Computed values

When Ba2N3 (P-1) is calculated with r²SCAN+rVV10, the V/N is 22.5 Å³/atom.

We ran r²SCAN+D4 on Hg(NH2)Br (Pmma) and found that its V/N is 16.6 Å³/atom.

We ran DFT-r2SCAN on SrTiF6 (R-3) and found that its V/N is 12.7 Å³/atom.

We ran DFT-HSE06 on CuSbTe2 (P3m1) and found that its V/N is 28.5 Å³/atom.

We ran DFT-HSE06 on TlCdBO3 (P2_13) and found that its V/N is 16.6 Å³/atom.

When CuIn5Te8 (P-42m) is calculated with r²SCAN+rVV10, the V/N is 34.1 Å³/atom.

We ran DFT-r2SCAN on Pb2(C2O4)Br2 (C2/m) and found that its V/N is 17.9 Å³/atom.

We ran DFT-r2SCAN on Cs2Na3(CN2)2(N3) (Fmmm) and found that its V/N is 16.1 Å³/atom.

When PtSnSe (R3) is calculated with DFT-r2SCAN, the V/N is 21.0 Å³/atom.

When Sb2O3 (Fd-3m) is measured, the volume is 17.17 Å³/atom (diffraction). We ran DFT-r2SCAN on Sb2O3 (Pnma) and found that its V/N is 18.5 Å³/atom.

Experiment gives La2O2S (P-3m1) a volume of 19.70 Å³/atom (diffraction). When hexagonal La2O2S (P-3m1) is calculated with DFT-r2SCAN, the V/N is 20.0 Å³/atom.

When ordered CuGa0.5Al0.5SeS (C2) is calculated with DFT-r2SCAN, the V/N is 20.0 Å³/atom.

We ran r²SCAN+rVV10 on PbPdF6 (R-3) and found that its V/N is 14.7 Å³/atom.

We ran DFT-r2SCAN on Ba2InO3Cl (P4/nmm) and found that its V/N is 19.3 Å³/atom.

Measurements on CaGe2O5 (P1) find a volume of 11.28 Å³/atom (diffraction). We ran r²SCAN+rVV10 on monoclinic CaGe2O5 and found that its V/N is 11.3 Å³/atom.

We ran DFT-r2SCAN on Li3Zn (R-3m) and found that its V/N is 16.5 Å³/atom.

When LiLaBe4C4 (P4/mmm) is calculated with DFT-r2SCAN, the V/N is 9.0 Å³/atom.

We ran DFT-r2SCAN on Fe2PtCu (P4/mmm) and found that its V/N is 13.0 Å³/atom.

We ran r²SCAN+rVV10 on CdSnSBr2 (Cmcm) and found that its V/N is 27.1 Å³/atom.

When LaYb (Pm-3m) is calculated with DFT-r2SCAN, the V/N is 36.5 Å³/atom.

When RbNaTiO3 (C2/c) is calculated with DFT-r2SCAN, the V/N is 14.9 Å³/atom.

When La3Sc (Pm-3m) is calculated with DFT-r2SCAN, the V/N is 33.8 Å³/atom.

Experiment gives Li2GeO3 (Cmc21) a volume of 10.66 Å³/atom (diffraction). We ran DFT-r2SCAN on Li2GeO3 (P6_1) and found that its V/N is 10.5 Å³/atom.

Experiment gives ScH2 (Fm-3m) a volume of 9.12 Å³/atom (diffraction). When fluorite-type ScH2 (Fm-3m) is calculated with DFT-r2SCAN, the V/N is 9.0 Å³/atom.